When TiPdGe (space group P-62m) (-1% uniaxial strain along [11-20]) is calculated with CHGNet 0.3.0 (machine-learned potential), the energy relative to the unstrained cell is 0.264 meV/atom and the uniaxial stress, positive in tension is -0.551 GPa.
In the lab, NiO (Fm-3m) shows a volume of 9.12 Å³/atom (diffraction). We ran PBEsol on NiO (space group I-4m2) (remark: not the ground state; doubtful: it relaxed to a cell whose proportions differ from the given one's by over 8%) and found that its volume is 10 Å³ per atom.
Experiment gives AlAs (F-43m) a formation enthalpy of -29 kcal/mol. We ran PBEsol on zinc-blende AlAs (space group F-43m) and found that its formation energy is -0.4 eV per atom.
We ran PBE+U on LuMn3B4O12 (space group R32) and found that its volume is 10 Å³ per atom.
In the lab, unstrained InN (P63mc) shows a volume of 15.39 Å³/atom (diffraction). When wurtzite InN ((0001) plane strained biaxially by +1.5%) is calculated with PBEsol, the volume is 16 Å³ per atom.
We ran PBE on TiTaCN (space group R3m) and found that its volume is 11 Å³ per atom.
We ran MACE-MPA-0 (machine-learned potential) on Ti3Co3GeSi2 (space group P-62m) ((0001) plane strained biaxially by +1.6%) and found that its energy relative to the unstrained cell is 3.328 meV/atom and its mean in-plane stress, positive in tension is 2.381 GPa.
When GaAlNAs (space group I-4m2) is calculated with r2SCAN (remark: doubtful: it includes the strain energy of another functional's geometry), the energy relative to the Pmm2 order is 3.899 meV/atom.